Simulation summary

Within DFT (r2SCAN), a (100) slab of FeCo2Ni2 (~11 Å thick, indexed on the ordered crystal's axes, outermost Co replaced by Pt) is found to have a magnetization M of 1.4 Bohr magnetons per atom. Within DFT (PBE), a (110)-oriented surface of monoclinic Nb6C5 (13.5 Å thick layer) is found to have a density of electronic states g(E) within roughly 0.2 eV on either side of the Fermi level of 0.423 states/eV per atom. Within DFT (PBEsol), a (010)-oriented surface of monoclinic ordered Sb2Se1.5Te1.5 (C2/m) (4.1 Å thick layer) is found to have a surface energy γ of 0.2 J/m^2. A (0001)-oriented surface of β-silicon nitride (4.3 Å thick layer) was studied in DFT (r2SCAN), where its calculated direct band gap equals 1.745 eV. When bulk Si3N4 (cubic spinel, Fd-3m) is measured, the band gap is 4.8 eV (powder, soft X-ray absorption and emission spectroscopy).